Computed values

## In2GaAlSb4 (Cm), (010) surface, 9.1 Å film
DFT (PBE) results
ionization energy: 4.6 eV

## bridgmanite (MgSiO3), (001)-oriented surface, 4.8 Å slab
HSE06@PBE results
calculated band gap: 5.2 eV
experimental value: bulk MgSiO3 (enstatite, Pbca): band gap 8.8 eV (300 K, normal-incidence specular reflectance)

## GeTiO3 (R-3), sheet, 1 layer
MACE-MPA-0 (machine-learned potential) results
remark: doubtful: it includes the strain energy of another functional's geometry
formation energy: -2.4 eV/atom

## TaW2ReSe8 (#25)
DFT (PBE) results
density of states within about 0.4 eV of the Fermi level: 0.371 states/eV per atom
spin polarisation near the Fermi level: 3.44 %
largest spin moment on one atom: 0.165 μB

## Cs2PdHgI6 (#139)
SevenNet-0 (machine-learned potential) results
volume: 45 Å³/atom

## rock-salt BaTe, (110)-oriented surface, 4.9 Å slab
DFT (PBEsol) results
mean distance to the nearest neighbour: 3.281 Å
distance between the film's outermost nuclei: 2.405 Å
shortest distance between two atoms: 3.281 Å

## InGaTe2 (#166)
DFT-LDA results
formation energy: -0.2 eV/atom

## WMoO6 (#38), sheet, N = 2 layers
rev-vdW-DF2 results
cleavage energy: 0.3 J/m2

## alpha-Y, neutral interstitial Y (Y_i), 36 atoms per supercell
DFT (PBEsol) results
density of states within about 0.4 eV of the Fermi level: 1.524 states/eV per atom

## GaAlPSb (R3m), Ge substituting for P, 1 in 7
vdW-DF-C09 results
remark: doubtful: it includes the strain energy of another functional's geometry
substitution energy: 1.0 eV

## Ba2ZrSnO6 (P4/mmm), neutral O vacancy (next to 2 Sn), 30-atom cell
DFT (PBEsol) results
mean outward shift of the defect site's first shell of neighbours: -0.091 Å
largest shift of a host atom: 0.205 Å

## Mg4CdO5 (#87), B dopant on a Cd site (BCd), 1 in every 4 substituted
DFT (PBE) results
substitution energy: 0.1 eV

## berndtite (SnS2) (#164), sheet, N = 3 layers
vdW-DF-cx results
ionization energy: 6.7 eV
experimental value: SnS2 (P-3m1): ionisation energy 6.44 eV (single crystal, 300 K, slight surface contamination, possible band bending, XPS)

## beta1-NiZn (#123), Fe dopant on a Ni site (FeNi), doped with 6.25% iron
DFT (PBEsol) results
density of states within about 0.4 eV of the Fermi level: 0.438 states/eV per atom
spin polarisation near the Fermi level: -17.08 %
net spin moment of the cell: 1.752 μB
largest spin moment on one atom: 2.056 μB

## MnP-type PdSi (Pnma)
MACE-MPA-0 (machine-learned potential) results
volume: 15 Å³/atom
experimental value: volume 14.51 Å³/atom (diffraction)

## SiC3 (R3m), (11-20) surface, 4.2 Å film
DFT (PBEsol) results
mean distance to the nearest neighbour: 1.553 Å
distance between the film's outermost nuclei: 3.144 Å
shortest distance between two atoms: 1.423 Å

## MnBiSbTe4 (#160), sheet, N = 2 layers
HSE03 results
calculated band gap: 0.6 eV

## SrCrO2 (#123), Sb dopant on a Cr site (SbCr), 1 in every 8 substituted
PBE+rVV10L+U results
net spin moment of the cell: 3 μB
largest spin moment on one atom: 3.570 μB

## LaNi2B2C (#139), (100)-oriented surface, 3.8 Å slab
DFT (PBE) results
mean distance to the nearest neighbour: 1.828 Å
distance between the film's outermost nuclei: 1.868 Å
shortest distance between two atoms: 1.464 Å

## CaBiS2F, Br dopant on a S site (BrS) (4-fold site) in a sheet, doped with 25% bromine
PBE+D3(BJ) results
remark: doubtful
work function: 5.7 eV

## In3GaN3As (#156), neutral N monovacancy (VN) (next to 3 Ga and 1 In), 32-atom supercell, elemental reference states
DFT (PBEsol) results
formation energy: 1.6 eV

## Cs2TlGaCl3F3 (R3m)
DFT (PBE) results
hole mass (harmonic mean over directions): 1.063 m_e

## cubic TlI, neutral interstitial I (I_i), 32 atoms per supercell
B3LYP results
remark: doubtful
net spin moment of the cell: 1 μB
largest spin moment on one atom: 0.235 μB

## CdHg2SeTe2 (#156), neutral interstitial Te (Te_i), 24-atom supercell, elemental reference states
DFT (r2SCAN) results
remark: doubtful: it includes the strain energy of another functional's geometry
formation energy: 1.3 eV

## Pb3Sn2SSe4 (#160)
DFT (r2SCAN) results
remark: doubtful: the gap is so narrow that the bands may be inverted
mean electron effective mass: 0.12 m_e

## Zr3WO8 (P1)
SevenNet-0 (machine-learned potential) results
shear modulus (Hill average): 59.65 GPa
Young's modulus (Hill average): 157.6 GPa
highest zone-centre vibration of the computed cell: 616.7 cm⁻¹
Poisson's ratio (Hill average): 0.321
longitudinal speed of sound in a polycrystal: 5.817 km/s
transverse speed of sound in a polycrystal: 2.984 km/s

## K2PbPCl (Cmmm), (100) surface, 13.1 Å film
DFT (r2SCAN) results
work function: 3.0 eV

## PbSnCl4 (#31)
revTPSS results
remark: doubtful: it includes the strain energy of another functional's geometry
formation energy: -1.1 eV/atom

## Cd2Hg5Te7 (#160)
DFT (PBEsol) results
lattice constant a: 4.609 Å
lattice constant c: 78.78 Å

## hexagonal La2O3, (11-20)-oriented surface, 3.9 Å slab
DFT (PBE) results
calculated band gap: 2.7 eV
experimental value: bulk La2O3 (P-3m1): band gap 5.4 eV (single crystal, optical absorption edge)

## MoWS4 (C2/m)
hybrid DFT (HSE06) results
calculated band gap: 1.3 eV
experimental value: MoWS4 (alloy, P63/mmc): band gap 1.4 eV (photoluminescence at ambient conditions)

## α-NaCoO2, (11-20)-oriented surface, 4.3 Å slab
PET-OMat-S (machine-learned potential) results
surface energy: 1.0 J/m2